1. tetragonal YOCl: DFT (r2SCAN) V/N 16.9 A^3/atom [lab value: volume = 16.75 Å³/atom (diffraction)]
2. YF3 (P63/m): DFT (r2SCAN) one-dimensional rms displacement of Y atoms at 298 K 0.072 Å, one-dimensional rms displacement of F atoms at 298 K 0.090 Å
3. MgBeSi2As4 (I-4): DFT (r2SCAN) electronic dielectric constant 9.40, ionic contribution to the dielectric constant 1.65, refractive index (RI) 3.07, double refraction 0.068, electronic zero-frequency reflectivity R(0) 0.258, αe 29.8 Å³ per formula unit
4. tetragonal NbO(PO4), for T = 600 K: DFT (r2SCAN) a-axis phonon thermal conductivity κph 5.2 W/m-K, κph ∥ b 5.2 W/m-K, κph ∥ c 3.7 W/m-K
5. NaCuPO4 (P212121): r2SCAN and HSE06 single-crystal elastic constant C11 131 GPa, single-crystal elastic constant C12 27.2 GPa, single-crystal elastic constant C13 41.3 GPa, single-crystal elastic constant C22 51.9 GPa, single-crystal elastic constant C23 24.0 GPa, single-crystal elastic constant C33 146 GPa
6. Cs3ReO5 (Cmcm), electrons: HSE06 + SOC S (300 K, doping 1e+18 cm⁻³) -619 uV/K, S (300 K, doping 1e+19 cm⁻³) -422 uV/K, S (300 K, doping 1e+20 cm⁻³) -233 uV/K, S (300 K, doping 1e+21 cm⁻³) -70 uV/K
7. Ba2TiGe2O8 (P4bm), holes: r2SCAN + SOC S (300 K, doping 1e+18 cm⁻³) 772 uV/K, S (300 K, doping 1e+19 cm⁻³) 574 uV/K, S (300 K, doping 1e+20 cm⁻³) 375 uV/K, S (300 K, doping 1e+21 cm⁻³) 173 uV/K
8. Zn4O3S (I-42m): DFT (r2SCAN) frequency of the most intense Raman mode 217 cm-1, integrated intensity of the strongest Raman line as a percentage of the total 86, scattering efficiency per unit path length and solid angle of the strongest Raman peak 310 ×10⁻⁹ per cm per sr, Raman efficiency (total) 360 ×10⁻⁹ per cm per sr, isotropic average of the electronic dielectric tensor 4.90
9. Cu3V4S8 (Cm): DFT (r2SCAN) formation enthalpy -0.92 eV atom⁻¹
10. perovskite KMgF3: hybrid DFT (HSE06) electronic dielectric constant 1.99, refractive index (RI) 1.41, double refraction 0.000, electronic zero-frequency reflectivity R(0) 0.029, αe 3.74 Å³ per formula unit [lab value: electronic permittivity = 1.85 (single crystal, infrared reflectivity at room temperature), refractive index = 1.392 (at 589 nm)]
11. CaBi2O4 (C2/m): DFT (r2SCAN) Ca-projected ⟨ωph⟩ 222 cm-1, Bi-projected ⟨ωph⟩ 104 cm-1, O-projected ⟨ωph⟩ 362 cm-1
12. RbNdO2 (R-3m): DFT (r2SCAN) u_rms,∥c(Rb, 298 K) 0.106 Å, u_rms of Rb perpendicular to c at 298 K 0.121 Å, u_rms,∥c(Nd, 298 K) 0.086 Å, u_rms of Nd perpendicular to c at 298 K 0.066 Å, u_rms,∥c(O, 298 K) 0.092 Å, u_rms of O perpendicular to c at 298 K 0.085 Å
13. Mn3SiO4F2 (Pnma): r2SCAN+U net spin moment 0.00 μ_B/atom
14. Te (R-3): r2SCAN+rVV10 phonon free energy at 50 K 14 meV/atom, phonon free energy at 100 K 5 meV/atom, phonon free energy at 200 K -29 meV/atom, phonon free energy at 298 K -75 meV/atom, phonon free energy at 600 K -260 meV/atom, phonon free energy at 1000 K -565 meV/atom
15. TaFeGe (Pnma): DFT (r2SCAN) frequency-pressure slope of the highest phonon mode 2.8 cm-1/GPa, −∂ln ν/∂ln V for the topmost phonon mode 1.63, minimum mode Grüneisen parameter for frequencies at or above 50 cm-1 0.4, K0 184 GPa
16. Sc2GaVO6 (R3): r2SCAN+U u_rms,∥c(Sc, 298 K) 0.069 Å, u_rms of Sc perpendicular to c at 298 K 0.065 Å, u_rms,∥c(Ga, 298 K) 0.067 Å, u_rms of Ga perpendicular to c at 298 K 0.064 Å, u_rms,∥c(V, 298 K) 0.063 Å, u_rms of V perpendicular to c at 298 K 0.059 Å